First-principles data

We ran hybrid DFT (HSE06) on pyrochlore Sc2Si2O7 [Fd-3m] and found that its calculated band gap is 5.68 eV.
When LuScRh8B8 [P-4m2] is calculated with DFT (r2SCAN), the volume is 11.3 A^3/atom.
When Mg1 O24 Pb23 [Amm2, no. 38] is calculated with HSE06+D3, the volume is 19.0 A^3/atom.
When Ba6 Ni5 O15 [R32, no. 155] is calculated with DFT (r2SCAN) (remark: the magnetic order is undecided), the largest atomic magnetic moment is 1.62 Bohr magnetons, the saturation magnetization is 0.06 T and the FM stabilisation energy against the most favourable competing order is 0.0 meV per magnetic atom.
We ran DFT (r2SCAN) on a dilute Hf dopant in Ge1 Si3 Ti4 [P2_1/m, no. 11] and found that its Hf solution enthalpy is -1.33 eV, its enthalpy of solution of Hf at saturation is 0.35 eV and its Hf-induced volume change per dopant atom is 4.8 Å^3.
We ran DFT (r2SCAN) on Cr23C6-type Ni23B6 and found that its volume is 9.5 A^3/atom. In experiments on Ni23B6 (Fm-3m), the volume is 10.74 Å³/atom (diffraction).
When hexagonal LiZnSb [P6_3mc, no. 186] is calculated with DFT (r2SCAN), the net magnetization is 0.00 Bohr magnetons per atom.
We ran derived from HSE06, and from the study of self-trapping (r²SCAN, with the carrier's self-interaction removed), with any spin-orbit correction on ecandrewsite (ZnTiO3) and found that its calculated E_g (incl. any SOC shift) − STH level depth is 3.84 eV.
When F6 Mg1 Ti1 [Fm-3m, no. 225] (no spin) is calculated with PBE0, the volume is 14.3 A^3/atom.
We ran hybrid DFT (HSE06) on B3 Bi1 Cd4 O10 [Cm, no. 8] and found that its calculated band gap is 3.59 eV.
When Ga1 Rh1 U1 [P-62m, no. 189] is calculated with DFT (r2SCAN), the volume is 18.8 A^3/atom.
We ran DFT (r2SCAN) on Si23 Sn1 [Pm-3n, no. 223] and found that its volume is 22.1 A^3/atom.